First-principles data

Task: estimate the PBEsol result for Pb2S2SeSn [Imm2].
Answer: volume 25.8 Å³/atom

Task: estimate the LDA result for MoN6Nb2Ta2Zr [P-6].
Answer: density of states within about 0.4 eV of the Fermi level 0.136 states/eV per atom

Task: estimate the PBE result for Al4BaSi3 [P4/mmm].
Answer: formation energy -0.11 eV/atom

Task: estimate the WC result for COSrZr [P3m1].
Answer: theoretical smallest direct gap 1.569 eV

When Si (Fd-3m) is measured, the volume is 20.02 Å³/atom (298 K, diffraction).
Q: What does PW91 give for bct Si [I4/mmm]?
A: The volume is 21.6 Å³/atom.

Q: What does PBEsol give for Sn2GeSi5 [R3m] (+2% biaxial strain in the (100) plane)?
A: The energy relative to the unstrained cell is 8.738 meV/atom and the mean in-plane stress, positive in tension is 2.908 GPa.

Q: What does LDA give for BaSrFeBiO6 [F-43m] (+1.2% biaxial strain in the (001) plane) (remark: not the ground state)?
A: The net magnetic moment is 0.30 μB/atom.

Experimentally, unstrained Ba2O6TiZr (alloy, Pm-3m) has a band gap of 3.3 eV (diffuse reflectance).
Task: estimate the r2SCAN result for Ba2O6TiZr [P4/mmm] (-1% strain applied along the [100] axis).
Answer: theoretical band gap 2.67 eV

Q: What does LDA give for a free-standing 2D crystal of chromium silicon telluride (+3% in-plane biaxial strain)?
A: The electron affinity is 4.86 eV.

Task: estimate the PET-OMAD-S (machine-learned potential) result for Be2Se2Te3Zn3 [R3m].
Answer: lowest optical phonon at the zone centre (negative if imaginary) 34.11 cm⁻¹

In experiments on TaAs (I41md), the highest zone-centre phonon is 260.9 cm⁻¹ (non-centrosymmetric body-centred tetragonal, single crystal, 300 K, polarized Raman scattering).
Task: estimate the MACE-MPA-0 (machine-learned potential) result for tantalum arsenide [I41md] (remark: without LO-TO splitting).
Answer: highest zone-center phonon frequency 257 cm-1

Task: estimate the AM05 result for Hf4In2BO [P-3m1].
Answer: density of states at the Fermi level 0.489 states/eV per atom

Q: What does PET-OMat-S (machine-learned potential) give for bismuth antimonide [R3m]?
A: The lowest optical phonon at the zone centre (negative if imaginary) is 98.84 cm⁻¹.

Q: What does PBEsol give for AlLa2NiO6 [P4/mmm]?
A: The volume is 10.8 Å³/atom.

Task: estimate the PET-MAD-S 1.6 (machine-learned potential) result for AlGaPSb [P3m1] (in the unit cell of GaAlAsSb).
Answer: elastic constant C44 29.02 GPa

Q: What does PBE give for Ge3Ta5 [I4/mcm] (+1% strain applied along the [110] axis)?
A: The density of states within about 0.4 eV of the Fermi level is 0.388 states/eV per atom, the energy relative to the unstrained cell is 1.416 meV/atom and the uniaxial stress, positive in tension is 2.643 GPa.